Calculated properties

HfSi2N4 in Pm, at 10 GPa by PBEsol → lattice constant a 7.798 Å, lattice constant b 3.026 Å, lattice constant c 8.203 Å, density 6.229 g/cm³, mean distance to the nearest neighbour 1.773 Å, mean distance from the Hf site to its 4 nearest neighbours 2.014 Å
GaInN2 in P3m1, No. 156, uniaxially strained by -0.5% along [0001] by PBEsol → lattice constant a 3.356 Å, lattice constant c 10.93 Å, density 6.622 g/cm³, mean distance to the nearest neighbour 2.007 Å, shortest distance from N to its first shell of neighbours 1.924 Å, longest distance from N to its first shell of neighbours 2.164 Å
SnGeSb4Se8 in P1 by SevenNet-l3i5+D3(BJ) (machine-learned potential) → lowest optical phonon at the zone centre (negative if imaginary) 29.54 cm⁻¹
SnTi2CdO6 in R3, No. 146 by SevenNet-0 (machine-learned potential) → bulk modulus 91 GPa
ZnCdS2 in P-4m2, No. 115, uniaxially strained by -3% along [100] by GW (G₀W₀@PBE) → calculated band gap 2.11 eV
Co2PdNiGe4 in Pm by PBE → density of states within about 0.2 eV of the Fermi level 0.427 states/eV per atom
Hf2ZrCa3O9 in P4/mmm, No. 123 by PBEsol → lowest optical phonon at the zone centre (negative if imaginary) -172.6 cm⁻¹
MoSeTe in P-6m2, +0.5% biaxial strain in the (0001) plane by LDA → electron effective mass 0.71 electron masses
WTiSi2 in Pmc21 by PBEsol → longest distance from Ti to its first shell of neighbours 2.599 Å
CaF2-type NiSi2, P = 16 GPa by GFN1-xTB (tight binding) (remark: without LO-TO splitting) → highest zone-center phonon 293 cm⁻¹
TiNb2Mo3Co7 in R3m by MACE-MPA-0 (machine-learned potential) → bulk modulus 188 GPa
VMo2WS8 in P3m1, No. 156, -1.5% biaxial strain parallel to (0001) by PBE → density of states within about 0.4 eV of the Fermi level 0.175 states/eV per atom, spin polarisation near the Fermi level -14.27 %, largest spin moment on one atom 0.552 μB
AlBN2 in R3m, No. 160 by WC → calculated band gap 3.08 eV
In3AsSb2 in P3m1, No. 156 by PBEsol → formation energy -0.08 eV per atom
anatase HfO2 in I41/amd, No. 141 by PBEsol → static dielectric constant 12.8; vs expt.: HfO2 (phase not stated): static permittivity = 25 (gate dielectric)
ScBP2 in Amm2 by PBEsol → lattice constant a 16.96 Å, lattice constant b 5.425 Å, lattice constant c 5.381 Å, density 3.159 g/cm³, mean distance to the nearest neighbour 2.039 Å, shortest distance from B to its first shell of neighbours 1.838 Å
CrF2 in P21/c, No. 14, +2.4% biaxial strain parallel to (100) by r2SCAN+rVV10 → largest spin moment on one atom 3.109 μB, energy relative to the unstrained cell 4.224 meV/atom, mean in-plane stress, positive in tension 2.410 GPa; vs expt.: unstrained CrF2 (distorted rutile, P21/c): ordered moment = 3.96 μB (for Cr)
SnMn3 in P63/mmc, No. 194, spin polarisation off by RPBE (remark: doubtful: it includes the strain energy of another functional's geometry) → energy relative to the ferromagnetic start 324.8 meV per Mn atom
CdTe, +1.2% biaxial strain parallel to (001) by PET-OMAD-S (machine-learned potential) → volume 34.5 Å³ per atom; vs expt.: unstrained CdTe (F-43m): volume = 34.01 Å³/atom (diffraction)
Ru2LaNaO6 in P4/mmm, No. 123 by PBE → formation energy -1.66 eV per atom
TiSrO3 in P4/mbm, No. 127, -1.6% biaxial strain parallel to (110) by PBEsol → volume 11.6 Å³ per atom; vs expt.: unstrained TiSrO3 (Pm-3m): volume = 11.85 Å³/atom (diffraction)
BaHF in F-43m by SevenNet-l3i5 (machine-learned potential) → longitudinal speed of sound in a polycrystal 3.956 km/s, transverse speed of sound in a polycrystal 2.254 km/s, elastic Debye temperature 273.8 K
NbTa7 in Im-3m, No. 229 by PBE → density of states within about 0.2 eV of the Fermi level 1.406 states/eV per atom, shear modulus (Hill average) 58.76 GPa, Young's modulus (Hill average) 159.9 GPa, elastic constant C11 257.6 GPa, elastic constant C12 159.0 GPa, elastic constant C44 66.09 GPa
BiScAl2O6 in I-42m, at 4 GPa by LAK → hole mass (harmonic mean over directions) 1.098 m_e
SnO2 in P41212, at 6 GPa by PBEsol → enthalpy relative to the P6222 structure -839.8 meV/atom
Cd3Hg3Zn2Se8 in Cmm2, +1.6% biaxial strain in the (001) plane by PBEsol → longest distance from Zn to its first shell of neighbours 2.469 Å, strain normal to the (001) plane -2.314 %
MgPd2Ti in P4/mmm, No. 123 by PBEsol → lowest optical phonon at the zone centre (negative if imaginary) 95.44 cm⁻¹
Mn4CdS5 in R-3m, No. 166, +1.5% biaxial strain parallel to (0001) by MACE-MPA-0 (machine-learned potential) → volume 18.2 Å³ per atom
TiGeSi in C2/c, No. 15 by WC → density of states within about 0.2 eV of the Fermi level 0.374 states/eV per atom
cubic Cr2NiO4, uniaxially strained by -0.75% along [001] by PBEsol → density 5.431 g/cm³, mean distance to the nearest neighbour 1.949 Å, shortest distance from Cr to its first shell of neighbours 1.960 Å, longest distance from Cr to its first shell of neighbours 1.964 Å, mean transverse strain 0.328 %; vs expt.: unstrained Cr2NiO4 (spinel, Fd-3m): density = 5.27 g/cm³
MoVS4 in P-6m2, +1% uniaxial strain along [1-100] by rev-vdW-DF2 → magnetic moment 0.12 μB per atom
PbSi2C3 in Imm2, No. 44 by WC → calculated smallest direct gap 0.742 eV